compound, space group, case, functional, remark, result, measured
CoReO4Br, P63mc, -, r2SCAN, the magnetic order is undecided, magnetization M 0.43 Bohr magnetons per atom, -
Eu2RhPd, Amm2, -, r2SCAN, -, formation enthalpy -0.52 eV per atom, -
monoclinic MnTaO4, No. 7, -, PBE, -, maximum local magnetic moment 3.10 μ_B; saturation magnetic polarisation Js 0.00 T; energy gain of the FM state over the most stable alternative spin configuration -27 meV per magnetic atom, -
tetragonal Hf2MnSi2, No. 127, -, r2SCAN, -, maximum local magnetic moment 3.17 μ_B; saturation magnetic polarisation Js 0.37 T; spin polarization ratio at the Fermi energy (absolute value) 27 %; energy gain of the FM state over the most stable alternative spin configuration 62 meV per magnetic atom, -
monoclinic NiMnO(AsO4), No. 15, -, PBE+U, -, ρ_calc 4.60 g/cm^3, -
Cs2TiW3O12, R-3m, -, r2SCAN, -, ρ_calc 6.48 g/cm^3; E_coh 6.12 eV per atom, -
tetragonal copper tetraiodomercurate, No. 82, -, r2SCAN, -, magnetization M 0.00 Bohr magnetons per atom, -
tetragonal ordered Cs0.5Li0.5F, No. 122, -, HSE06, -, "computed smallest direct band-gap energy Eg,dir 8.74 eV", -
Rh4Pt4Sb, I4/mmm, -, r2SCAN, -, formation enthalpy -0.11 eV per atom, -
monoclinic OH2I2, No. 12, spin-restricted, r²SCAN+D4, -, ρ_calc 3.62 g/cm^3, -
RbFe2F6, Imm2, -, r²SCAN+U, -, cell volume per atom 14.6 Å³/atom, "RbFe2F6 (Pnma): volume 14.78 Å³/atom (296 K, diffraction)"
tetragonal Yb2InSi2, No. 127, -, r2SCAN, -, magnetization M 0.00 Bohr magnetons per atom, -
trigonal NiPdAl3, No. 156, -, r2SCAN, -, magnetization M 0.00 Bohr magnetons per atom, -
PaSe2Cl, P21/m, -, optB86b-vdW, -, formation enthalpy -1.53 eV per atom, -
tetragonal MgS2, No. 140, -, r2SCAN, -, magnetization M 0.00 Bohr magnetons per atom, -
rhombohedral GdLuO3, No. 161, -, r2SCAN, -, magnetization M 0.00 Bohr magnetons per atom, -